NaI (Pm-3m); GGA-PBEsol; theoretical density 3.926 g/cm^3; mean nearest-neighbour distance 3.453 Å; unit-cell parameter a 3.987 Å; mean Na-site bond distance (CN = 8) 3.453 Å [lab value: NaI (Fm-3m): density = 3.667 g/cm³]
defect chalcopyrite mercury gallium sulfide; GGA-PBE; theoretical density 4.689 g/cm^3; mean nearest-neighbour distance 2.352 Å; unit-cell parameter a 5.645 Å; lattice parameter c 10.41 Å; mean S-site bond distance (CN = 3) 2.405 Å [lab value: density = 5 g/cm³ (defect chalcopyrite), a = 5.507, c = 10.23 Å (defect chalcopyrite, 298 K)]
PdSi (Pmmn); GGA-PBEsol; theoretical density 8.025 g/cm^3; mean nearest-neighbour distance 2.494 Å; unit-cell parameter a 2.903 Å; lattice parameter b 4.520 Å; lattice parameter c 4.242 Å; mean Pd-site bond distance (CN = 7) 2.596 Å [lab value: PdSi (Pnma): density = 7.69 g/cm³]
HfVB2 (Pmc21); GGA-PBEsol; theoretical density 9.607 g/cm^3; mean nearest-neighbour distance 2.056 Å; unit-cell parameter a 3.060 Å; lattice parameter b 4.690 Å; lattice parameter c 6.047 Å; mean V-site bond distance (CN = 6) 2.295 Å
SrSbBr (Fdd2); GGA-PBEsol; theoretical density 4.787 g/cm^3; mean nearest-neighbour distance 3.026 Å; unit-cell parameter a 4.944 Å; lattice parameter b 10.20 Å; lattice parameter c 15.93 Å; mean Sr-site bond distance (CN = 8) 3.333 Å
rocksalt cadmium monoxide; GGA-PBEsol; theoretical density 8.178 g/cm^3; mean nearest-neighbour distance 2.354 Å; unit-cell parameter a 4.707 Å; mean Cd-site bond distance (CN = 6) 2.354 Å [lab value: density = 8.15 g/cm³ (293 K, crystalline), a = 4.695 Å (rock salt, X-ray diffraction)]
ordered AgIn0.5Ga0.5Te2 (Ama2); LDA; theoretical density 6.151 g/cm^3; mean nearest-neighbour distance 2.660 Å; unit-cell parameter a 8.889 Å; lattice parameter b 8.837 Å; lattice parameter c 12.52 Å
palladium monosulfide (P4_2/mmc); GGA-PBEsol; theoretical density 6.256 g/cm^3; mean nearest-neighbour distance 2.310 Å; unit-cell parameter a 3.474 Å; lattice parameter c 6.092 Å; mean Pd-site bond distance (CN = 4) 2.310 Å [lab value: PdS (P42/m): density = 6.6 g/cm³ (298 K)]
quartz-type germanium(IV) oxide; GGA-PBE; theoretical density 4.032 g/cm^3; mean nearest-neighbour distance 1.766 Å; unit-cell parameter a 5.088 Å; lattice parameter c 5.766 Å; mean Ge-site bond distance (CN = 4) 1.768 Å [lab value: density = 4.228 g/cm³ (hexagonal, α-quartz type), a = 4.987, c = 5.652 Å (alpha-quartz type, 300 K, diffraction)]
MgHg2S3 (P3m1); GGA-PBEsol; theoretical density 5.897 g/cm^3; mean nearest-neighbour distance 2.499 Å; unit-cell parameter a 4.121 Å; lattice parameter c 9.985 Å; mean Hg-site bond distance (CN = 4) 2.541 Å
AgPt2SbO4 (Immm); GGA-PBEsol; theoretical density 10.89 g/cm^3; mean nearest-neighbour distance 2.015 Å; unit-cell parameter a 3.698 Å; lattice parameter b 4.377 Å; lattice parameter c 12.89 Å; mean Sb-site bond distance (CN = 8) 2.394 Å
A15 Mo3Ir, biaxially strained by -1.2% in the (001) plane; GGA-PBEsol; theoretical density 13.43 g/cm^3; mean nearest-neighbour distance 2.523 Å; smallest first-neighbour distance of molybdenum 2.435 Å; maximum distance from Mo to its first-shell neighbors 3.032 Å; perpendicular strain ε⊥ along the (001) normal 0.839 %
CHfSiO6 (P1); GGA-PBEsol; theoretical density 4.900 g/cm^3; mean nearest-neighbour distance 1.523 Å; unit-cell parameter a 4.321 Å; lattice parameter b 5.047 Å; lattice parameter c 5.274 Å; mean C-site bond distance (CN = 4) 1.397 Å
Hf2ZrSnO8 (Amm2); GGA-PBE; theoretical density 8.348 g/cm^3; mean nearest-neighbour distance 2.053 Å; unit-cell parameter a 3.581 Å; lattice parameter b 7.249 Å; lattice parameter c 10.65 Å; mean Sn-site bond distance (CN = 8) 2.269 Å
aluminium arsenide, biaxially strained by +1.6% in the (110) plane; r²SCAN; theoretical density 3.616 g/cm^3; mean nearest-neighbour distance 2.468 Å; smallest first-neighbour distance of aluminum 2.468 Å; maximum distance from Al to its first-shell neighbors 2.487 Å; perpendicular strain ε⊥ along the (110) normal -0.856 % [lab value: unstrained AlAs (zincblende, F-43m): density = 3.76 g/cm³ (calculated from lattice parameter)]
LuInN2 (P3m1); LDA; theoretical density 8.574 g/cm^3; mean nearest-neighbour distance 2.153 Å; unit-cell parameter a 3.617 Å; lattice parameter c 5.433 Å; mean Lu-site bond distance (CN = 4) 2.162 Å
LiAgCl2 (Pmn21); GGA-PBE; theoretical density 3.204 g/cm^3; mean nearest-neighbour distance 2.434 Å; unit-cell parameter a 4.069 Å; lattice parameter b 7.193 Å; lattice parameter c 6.576 Å; avg. 1NN shell distance (Cl site) 2.409 Å
Al3PAs2 (Cc); GGA-PBE; theoretical density 3.206 g/cm^3; mean nearest-neighbour distance 2.420 Å; unit-cell parameter a 6.924 Å; lattice parameter b 12.00 Å; lattice parameter c 6.923 Å; lattice angle β of the conventional cell 109.4 °
ordered Ga0.5Al0.5P (R3m); GGA-PBE; theoretical density 3.157 g/cm^3; mean nearest-neighbour distance 2.382 Å; unit-cell parameter a 3.894 Å; lattice parameter c 19.07 Å; mean P-site bond distance (CN = 4) 2.384 Å
zinc monoxide (P6_3mc); GGA-PBE; theoretical density 5.485 g/cm^3; mean nearest-neighbour distance 1.999 Å; unit-cell parameter a 3.272 Å; lattice parameter c 10.63 Å; mean O-site bond distance (CN = 4) 2.000 Å [lab value: ZnO (hexagonal, P63mc): density = 5606 kg/m³ (293 K)]
NiO (F-43m); LDA; theoretical density 6.106 g/cm^3; mean nearest-neighbour distance 1.876 Å; unit-cell parameter a 4.331 Å; mean Ni-site bond distance (CN = 4) 1.876 Å [lab value: NiO (bunsenite, Fm-3m): density = 6.809 g/cm³ (X-ray)]
RuNbS4 (P-6m2); rVV10; theoretical density 4.669 g/cm^3; mean nearest-neighbour distance 2.454 Å; unit-cell parameter a 3.358 Å; lattice parameter c 11.73 Å; mean Ru-site bond distance (CN = 6) 2.408 Å
γ-Ge3N4 (Fd-3m); GGA-PBE; theoretical density 6.337 g/cm^3; mean nearest-neighbour distance 1.945 Å; unit-cell parameter a 8.312 Å; avg. 1NN shell distance (Ge site) 1.989 Å [lab value: density = 6.57 g/cm³ (γ, spinel), a = 8.213 Å (γ, spinel)]
PbMgSe2 (R-3m); GGA-PBEsol; theoretical density 6.642 g/cm^3; mean nearest-neighbour distance 2.837 Å; unit-cell parameter a 4.074 Å; lattice parameter c 20.32 Å; mean Mg-site bond distance (CN = 6) 2.770 Å
InBPSb (R3m); rev-vdW-DF2; theoretical density 5.759 g/cm^3; mean nearest-neighbour distance 2.248 Å; unit-cell parameter a 3.213 Å; lattice parameter c 26.93 Å; avg. 1NN shell distance (In site) 2.725 Å
ordered ZnS0.5Se0.5 (P6_3mc); GGA-PBEsol; theoretical density 4.836 g/cm^3; mean nearest-neighbour distance 2.348 Å; unit-cell parameter a 3.881 Å; lattice parameter c 12.73 Å; mean Zn-site bond distance (CN = 4) 2.381 Å
NaCl-type vanadium monohydride; GGA-PBEsol; theoretical density 5.820 g/cm^3; mean nearest-neighbour distance 1.950 Å; unit-cell parameter a 3.899 Å; mean V-site bond distance (CN = 6) 1.950 Å [lab value: VH (phase not stated): density = 5.4 g/cm³]
V2CP MAX phase (P63/mmc); r²SCAN; theoretical density 5.450 g/cm^3; mean nearest-neighbour distance 2.155 Å; unit-cell parameter a 3.070 Å; lattice parameter c 10.82 Å; mean V-site bond distance (CN = 3) 2.069 Å [lab value: density = 5.38 g/cm³, a = 3.077, c = 10.91 Å (H-phase)]
MnPtCoNi5 (Pmmm); GGA-PBEsol; theoretical density 11.11 g/cm^3; mean nearest-neighbour distance 2.481 Å; unit-cell parameter a 3.581 Å; lattice parameter b 5.000 Å; lattice parameter c 5.030 Å; mean Co-site bond distance (CN = 12) 2.511 Å
PbZnSSe (R3m); GGA-PBEsol; theoretical density 7.280 g/cm^3; mean nearest-neighbour distance 2.664 Å; unit-cell parameter a 3.889 Å; lattice parameter c 20.04 Å; mean Zn-site bond distance (CN = 6) 2.641 Å
tantalum monoarsenide (F-43m); GGA-PBEsol; theoretical density 8.986 g/cm^3; mean nearest-neighbour distance 2.486 Å; unit-cell parameter a 5.740 Å; shortest Ta–X distance (X any atom) 2.486 Å
WPF (P-6m2); PBE+D3(BJ); theoretical density 8.784 g/cm^3; mean nearest-neighbour distance 2.412 Å; unit-cell parameter a 2.817 Å; lattice parameter c 12.86 Å; mean F-site bond distance (CN = 3) 2.300 Å